DFT results

r2SCAN+rVV10 run on Ta₃Mo₃N₄ (P4mm) finished: formation energy from the elements = -0.93 eV per atom
r²SCAN run on PbNb₈O₁₄ (Pbam) finished: atomic volume = 12.3 Å³/atom
r²SCAN run on Ca₇Tl₂AlO₂ (Cmmm) finished: intermediate principal plasma energy normalized to the largest = 0.84, flat-surface solar absorptance = 55 %, localized surface plasmon resonance quality factor −ε1/ε2 at 1550 nm = 0.00, 1550 nm reflectivity = 45 %, reflectance difference between polarizations at 1550 nm = 29 points
HSE06 run on alpha-sodium trioxovanadate(V) (C2/c) finished: computed band gap = 4.87 eV [lab value: band gap = 3.1 eV (powder, 295 K, diffuse reflectance)]
r2SCAN+rVV10 run on SrZrSi2O7 (P21/c) (remark: without LO-TO splitting) finished: highest Γ-point phonon frequency = 1110 cm^-1
AMSET (on r2SCAN's bands) run on GeTe2 (P21/c) finished: electron mobility (μe) in the PD = 20.7 cm²/(V s), hole mobility in the photodiode = 36.6 cm²/(V s)
r²SCAN run on La₄C₅Cl₂ (C2/m) finished: ρ_calc = 4.98 g/cm³, decomposition energy (negative if stable) = 13 meV per atom, cohesive energy (E_coh) = 6.16 eV per atom, total density of states (TDOS) at EF = 0.36 per eV per atom
linear response in r2SCAN run on Ti₂CN (R-3m), spin-orbit: if heavy finished: electron-phonon mass enhancement parameter λ = 0.46
r2SCAN+rVV10 run on Be₅Te₃Se₂ (101) (C2) finished: surface energy = 0.60 J m-2
r2SCAN+rVV10 run on PbCu₂TeSe₂ (Cmc2₁) finished: atomic volume = 25.6 Å³/atom
time-dependent r2SCAN run on CuMnTiS₄ (Imma) finished: main EELS peak energy (TDDFT) = 21.4 eV
r2SCAN+rVV10 run on K₂NaAlAs₂ (Ibam) finished: phononic thermal conductivity κph parallel to the crystallographic a axis at 300 K from the BTE at the r2SCAN level = 2.30 W/(m K), r2SCAN lattice thermal conductivity κL in the b direction at 300 K from the phonon Boltzmann equation = 1.42 W/(m K), c-axis lattice thermal conductivity at 300 K from the Boltzmann transport equation with r2SCAN = 3.45 W/(m K), phonon MFP at 50% of cumulative κL at 300 K from the Boltzmann transport equation with r2SCAN = 18.4 nm, mean κ_lat at 300 K with no phonon–isotope scattering (r2SCAN phonon BTE) = 2.40 W/(m K), r2SCAN BTE 4ph share of heat-carrying phonon scattering at T = 300 K = 10.0 %